First-principles data

crystal; space group; system; measured; theory; result
Mo3VSe3Te5; P3m1; -; -; r2SCAN+rVV10; "unit-cell edge length a 3.470 Å; lattice parameter c 27.44 Å; ρ 7.043 g cm⁻³; nearest-neighbor distance averaged over all atoms 2.625 Å; minimum distance from Se to its nearest neighbors 2.493 Å; maximum distance from Se to its first-shell neighbors 2.559 Å"
CuCd2GaS4; I-42m; -; -; HSE06; "unit-cell edge length a 5.605 Å; lattice parameter c 11.27 Å; ρ 4.564 g cm⁻³; nearest-neighbor distance averaged over all atoms 2.367 Å; minimum distance from S to its nearest neighbors 2.300 Å; maximum distance from S to its first-shell neighbors 2.533 Å"
triclinic TiCa₄N₄; P-1, #2; -2% uniaxial strain along [001]; TiCa4N4 (P-1): a = 5.976, b = 6.013, c = 8.988 Å (crystal structure determination, on the paper's own axes); r²SCAN; "unit-cell edge length a 6.002 Å; b lattice parameter 6.068 Å; lattice parameter c 8.795 Å; ρ 3.110 g cm⁻³; nearest-neighbor distance averaged over all atoms 2.145 Å; minimum distance from Ti to its nearest neighbors 1.933 Å"
monoclinic AlGa₂In₃P₆; Pm, #6; at 3 GPa; -; r²SCAN; "unit-cell edge length a 5.617 Å; b lattice parameter 3.956 Å; lattice parameter c 11.91 Å; ρ 4.372 g cm⁻³; nearest-neighbor distance averaged over all atoms 2.380 Å; minimum distance from In to its nearest neighbors 2.494 Å"
trigonal Sc₃As₂Se; P-3m1, #164; +1% uniaxial strain along [11-20]; -; r²SCAN; "unit-cell edge length a 3.879 Å; lattice parameter c 9.479 Å; ρ 4.860 g cm⁻³; nearest-neighbor distance averaged over all atoms 2.707 Å; minimum distance from Sc to its nearest neighbors 2.675 Å; maximum distance from Sc to its first-shell neighbors 2.822 Å"
orthorhombic AlMn₂CrB₄; Pmmm, #47; -; -; r²SCAN; "unit-cell edge length a 2.810 Å; b lattice parameter 2.922 Å; lattice parameter c 8.073 Å; ρ 5.814 g cm⁻³; nearest-neighbor distance averaged over all atoms 1.949 Å"
double perovskite La₂MgGeO₆; -; -3% biaxial strain in the (0001) plane; -; HSE06; "unit-cell edge length a 5.349 Å; lattice parameter c 13.54 Å; ρ 6.990 g cm⁻³; nearest-neighbor distance averaged over all atoms 1.986 Å; minimum distance from La to its nearest neighbors 2.401 Å; maximum distance from La to its first-shell neighbors 2.401 Å"
trigonal ScMg₂As₂; P-3m1, #164; -; -; r2SCAN+D3(BJ); "unit-cell edge length a 4.217 Å; lattice parameter c 6.611 Å; ρ 3.970 g cm⁻³; nearest-neighbor distance averaged over all atoms 2.629 Å; minimum distance from Mg to its nearest neighbors 2.566 Å; maximum distance from Mg to its first-shell neighbors 2.720 Å"